First-principles data

- Zr₂V₃W in R3̄m, rhombohedral: rVV10 DOS near E_F (about ±0.4 eV) 1.404 states/eV per atom
- In₅GaP₄As₂ in Cm, monoclinic: r²SCAN average volume per atom 25.6 Å^3/atom
- RhPdAs in P6̄2m, hexagonal: GGA-PBEsol lowest ω_opt(Γ) (< 0 if imaginary) 72.93 1/cm
- D024 TiPt₃, Bi(Ti) (site 2 of 2), 1 out of 12: r²SCAN DOS near E_F (about ±0.4 eV) 0.524 states/eV per atom
- enargite-type copper selenophosphate, Co(Cu) (site 2 of 2), 1 out of 12: TPSSh (remark: doubtful: the result may owe much to the strain of another method's geometry) computed widest band gap in the vicinity of the Fermi level 0.660 eV, computed HOMO-LUMO energy gap ΔE_HL 0.660 eV [measured: undoped Cu3PSe4 (Pmn21): band gap = 1.35 eV (optical band gap)]
- Hf2Rh2In in P4/mbm: GGA-PBEsol ΔH_f -0.71 eV atom⁻¹
- SrMgAl₄ in P6/mmm, hexagonal, (101̄0)-oriented surface, 16.1 Å slab: HSEsol DOS near E_F (about ±0.2 eV) 0.504 states/eV per atom
- Cu₂FeAlO₄ in P3̄m1, trigonal, (101̄0)-oriented surface, 4.9 Å slab: r²SCAN computed bandgap 0.45 eV